DFT results

| formula | space group | functional | cell volume per atom [Å^3/atom] | expt. |
|---|---|---|---|---|
| Cs₂SiAs₂ | #72 | r²SCAN+rVV10 | 35.0 | volume = 35.06 Å³/atom (diffraction) |